{"compound": "pyrite-type RhSe2", "method": "r2SCAN+rVV10", "volume [Å³/atom]": 18.2, "expt.": "volume 17.84 Å³/atom (diffraction)"}
{"compound": "spinel Y2CdSe4", "method": "DD-r2SCANH with spin-orbit coupling", "bandgap difference (lowest direct − fundamental, DD-r2SCANH) [eV]": 0.00}